Simulation summary

| formula | space group | functional | result | experimental value |
|---|---|---|---|---|
| Re₂WSr₂O₁₂ | Pba2 | r2SCAN | net spin moment 0.0 Bohr magnetons per atom | - |
| W₃Cd₂Rb₂O₁₂ | R3 | r2SCAN | ρ 5.44 g/cm3; energy above the convex hull of competing phases 78 meV/atom; cohesive energy per atom 5.35 eV per atom | - |
| SnMnCo₂ | Fm3̄m | PBE | average volume per atom 13 A^3/atom | volume = 13.57 Å³/atom (diffraction) |
| Ba2AuO3 | C2/m | r2SCAN | E_form -2.1 eV per atom | - |